GaPO4 in I41/a, at 6 GPa; PBEsol; mean atomic volume 10.1 Å³ per atom; vs measured: GaPO4 (P3121) at ambient pressure: volume = 12.60 Å³/atom (173 K, diffraction)
CoSn2 in I4/mcm, +1.6% biaxial strain in the (100) plane, other dimensions held; SevenNet-l3i5 (machine-learned potential); strain energy 5.864 meV/atom; mean in-plane stress σ∥ (positive = tensile) 2.989 GPa
wurtzite CdTe in P63mc, +2.4% shear strain between [11-20] and [1-100]; PET-OMat-S (machine-learned potential); strain energy 0.784 meV/atom; τ 0.290 GPa
Pb2SnSiAs4 in I-4; r2SCAN; mean atomic volume 27.7 Å³ per atom
purple plague (AuAl2) in Fm-3m; SCAN; mean atomic volume 17.7 Å³ per atom; vs measured: volume = 18.00 Å³/atom (diffraction)
VCu in P4/mmm; optPBE-vdW; DOS within ~0.2 eV of EF 1.250 states/eV per atom; mean magnitude of the group velocity on the Fermi surface 3.655 10⁵ m/s
C16H12N2O8PtS4 in P-1, external pressure of 2 GPa; TM; effective mass of electrons 1.12 m₀
Na2MgGeS4 in I-42m; TASK; harmonic mean of the directional hole effective masses 1.044 m₀